Simulation summary

formula & space group & case & functional & remark & atomic volume [A^3/atom] & experiment \\
\hline
Li2MgSiS4 & I-4 & +1% biaxial strain in the (001) plane & PET-MAD-S 1.6 (machine-learned potential) & - & 20.4 & - \\
intermetallic Sc$_2$RuCu & #225 & - & vdW-DF3-opt1 & - & 16.1 & - \\
iron nickel silicide (Fe$_3$NiSi$_4$) & #146 & at 2.5 GPa & SevenNet-l3i5 (machine-learned potential) & - & 11.0 & - \\
MoMn2Al5 & I4/mmm & -3% uniaxial strain along [100] & HSE & doubtful & 14.6 & - \\
C$_2$Mo$_3$N$_2$Ti$_5$ & #5 & - & r²SCAN & - & 12.7 & - \\
rubidium potassium copper phosphide (Rb$_2$KCu$_3$P$_2$) & #166 & - & MACE-MPA-0 (machine-learned potential) & - & 26.3 & - \\
RuO$_4$ (ruthenium tetroxide) & #15 & at 2 GPa & rev-vdW-DF2 & - & 13.7 & - \\
cesium aluminum sulfide (CsAl$_5$S$_8$) & #12 & - & GGA-PBEsol & - & 19.0 & - \\
BCCoSc & #26 & - & r²SCAN & - & 11.0 & - \\
AgLaO$_8$SSe & #156 & (0001) plane strained biaxially by +1.2% & HSE & - & 16.2 & - \\
intermetallic TaRu$_2$Al$_5$ & #139 & - & MACE-MPA-0 (machine-learned potential) & - & 15.0 & - \\
Mg3CdZn3O7 & R3m & - & GGA-PBEsol & - & 12.4 & - \\
intermetallic W$_2$CoAg & #25 & at 4 GPa & r²SCAN & - & 14.4 & - \\
HfZrTi2V2Ru2 & P-4m2 & - & r²SCAN & not the ground state; doubtful & 16.5 & - \\
indium gallium oxide (InGaO$_3$) & #36 & - & HSE06+D3 & - & 12.7 & InGaO3 (P63/mmc): volume 11.42 Å³/atom (diffraction) \\
C$_{23}$H$_6$F$_{10}$O$_2$S$_2$ & #2 & at 2 GPa & r2SCAN+D3(BJ) & - & 10.2 & C23H6F10O2S2 (P-1) at ambient pressure: volume 12.06 Å³/atom (293 K, diffraction) \\
niobium tungsten selenide (Nb$_2$WSe$_6$) & #12 & - & HSE06+D3(BJ) & - & 20.2 & - \\
Sb$_2$Te$_3$ (antimony telluride) & #164 & +3% [1$\bar{1}$00] uniaxial strain & SCAN+rVV10 & - & 33.7 & unstrained Sb2Te3 (R-3m): volume 31.24 Å³/atom (diffraction) \\
intermetallic Au$_4$Cu$_3$Zn & #139 & - & HSE & - & 15.0 & - \\
Cu$_5$Si (pentacopper silicide) & #189 & - & GGA-PBEsol & - & 11.5 & - \\
strontium ruthenium oxide (SrRu$_2$O$_6$) & #193 & - & N12 & - & 13.5 & - \\
AsBGaP & #160 & - & r²SCAN & - & 17.0 & - \\
C$_7$H$_6$ClNO$_2$ & #2 & at 1.5 GPa & rVV10 & - & 9.4 & C7H6ClNO2 (P-1) at ambient pressure: volume 10.99 Å³/atom (293 K, diffraction) \\
C$_{28}$H$_{26}$Sn$_2$ & #2 & - & HSE06+D3 & - & 10.8 & - \\